Calculated properties

When Co2Cu2NiAg in Amm2 (1 + 1 superlattice) is calculated with DFT (r2SCAN) (remark: doubtful: it relaxed to a cell whose proportions differ from the given one's by over 8%), the calculated bandgap energy is 0.0 eV.
When Mg2Ag3In in P-3m1, trigonal is calculated with DFT-LDA, the calculated bandgap energy is 0.0 eV.
We ran DFT-LDA on TaMnFe in Imma, orthorhombic and found that its calculated bandgap energy is 0.0 eV.
When Nb3Ta2Mo2 in R-3m, rhombohedral is calculated with hybrid DFT (HSE06), the calculated bandgap energy is 0.0 eV.
We ran hybrid DFT (HSE06) on MoCoNi3 in Cm, monoclinic and found that its calculated bandgap energy is 0.0 eV.
We ran HSEsol on Cd2Mg4S2Te3Se in Cm, monoclinic and found that its calculated bandgap energy is 1.8 eV.
When CVMo in P3m1, trigonal (superlattice with a 1 + 1 repeat) is calculated with hybrid DFT (HSE06), the calculated bandgap energy is 0.0 eV. When CVMo (hexagonal) is measured, the band gap is 0 eV (a metal, no gap).
We ran PBEsol+D3 on ZnSiO3 in R3c, rhombohedral and found that its calculated bandgap energy is 3.7 eV.
We ran OFR2 on InGaAl2Sb2As2 in P2, monoclinic (superlattice with a 1 + 1 repeat) and found that its calculated bandgap energy is 0.0 eV.
When InGaP2 in Cmmm, orthorhombic (superlattice with a 1 + 1 repeat) is calculated with DFT (r2SCAN), the calculated bandgap energy is 1.4 eV. When InGaP2 (alloy, F-43m) is measured, the band gap is 1.9 eV (295 K).
When ScTlCu2O4 in P-6m2, hexagonal (superlattice with a 2 + 2 repeat) is calculated with mTASK, the calculated bandgap energy is 0.0 eV.
When SnPbO2 in Pma2, orthorhombic (superlattice with a 1 + 1 repeat) is calculated with hybrid DFT (HSE06), the calculated bandgap energy is 2.2 eV.
We ran HSE12 on Ga3AsSb2 in F222, orthorhombic and found that its calculated bandgap energy is 0.0 eV.
When PtInSi in P4/nmm, tetragonal is calculated with DFT-LDA, the calculated bandgap energy is 0.0 eV.
When L12 TiPt3 in Pm-3m, cubic is calculated with HSEsol, the calculated bandgap energy is 0.0 eV.
We ran hybrid DFT (HSE06) on SrLaCuSTe2 in Cmcm, orthorhombic and found that its calculated bandgap energy is 1.4 eV.